Within rev-vdW-DF2, PF5 (P63/mmc) (remark: doubtful) is found to have a directionally averaged hole effective mass (harmonic mean) of 9.278 m_0.
tetragonal RuCoAl2 (P4/mmm, no. 123) was studied in PET-OMat-S (machine-learned potential) (remark: without LO-TO splitting), where its highest Γ-point phonon frequency equals 365 cm^-1.
trigonal Nb2Ti3W3N8 (P3m1, no. 156) (+3% (0001) biaxial strain) was studied in DFT (LDA), where its computed band gap E_g equals 0.0 eV.
Within SevenNet-l3i5 (machine-learned potential), monoclinic Pt3PdGeSi3 (Pm, no. 6) (+2% strain applied along the [100] axis) is found to have a ΔE vs. the undeformed cell of 1.909 meV per atom and a uniaxial stress σ (positive in tension) of 1.907 GPa.
Within r2SCAN+rVV10, orthorhombic PbSi3C2Ge2 (Cmm2, no. 35) (under uniaxial strain of -3% in the [001] direction, other dimensions fixed) is found to have a computed band gap E_g of 0.0 eV.
Within HSEsol, rhombohedral LaY4P5 (R-3m, no. 166) is found to have a computed band gap E_g of 0.0 eV.
Within DFT-PBE, MgHfO3 (I4/mcm) is found to have a ρ_calc of 6.719 g cm⁻³, an average nearest-neighbor distance of 2.107 Å, a cell length a of 5.574 Å, a c-axis length of 7.978 Å and an average distance from the Hf site to its 6 nearest neighbors of 2.059 Å.
Within vdW-DF-C09, orthorhombic AgCuNiSn (Pmm2, no. 25) (+3% strain applied along the [001] axis) is found to have an electronic density of states near the Fermi level (within about 0.2 eV) of 0.440 states/eV per atom.
tetragonal CrVN2 (I4mm, no. 107) was studied in DFT-PBEsol, where its V/N equals 10 Å³ per atom.
InGaNSb (R3m) was studied in DFT-r2SCAN, where its electronic density of states near the Fermi level (within about 0.2 eV) equals 0.196 states/eV per atom.
Within DFT-r2SCAN, cubic ReRu2Si (Fm-3m, no. 225) is found to have a net magnetic moment μ of 0.7 μB per atom.
rhombohedral SrTi2HfO6 (R32, no. 155) (at p = 6 GPa) was studied in DFT-HSE06, where its largest single-site spin moment (m_max) equals 0.608 μB.
In the lab, MgCO3 (R-3c) shows a Debye temperature of 746.8 K (single crystal, 298 K, from elastic constants, Hill average from single-crystal elastic constants, ultrasonic pulse). magnesite (magnesium carbonate) (R-3c, no. 167) was studied in DFT-PBEsol, where its Debye temperature from elastic wave velocities equals 734.9 K.
Within PBEsol+D3, monoclinic MgHgZnTe3 (Cm, no. 8) is found to have an effective mass of electrons of 0.08 m_0.
Experimentally, unstrained CdSnO3 (Pnma) has a band gap of 3.0 eV (powder). Within HSE06@PBE, rhombohedral CdSnO3 (cadmium metastannate) (R32, no. 155) (lattice parameters set to ZnSnO3 values) is found to have a computed band gap E_g of 2.6 eV.
rhombohedral CoNi4Si10 (R-3m, no. 166) (under uniaxial strain of +1.5% in the [0001] direction, other dimensions fixed) was studied in SevenNet-0 (machine-learned potential), where its ΔE vs. the undeformed cell equals 1.708 meV per atom and its uniaxial stress σ (positive in tension) equals 2.735 GPa.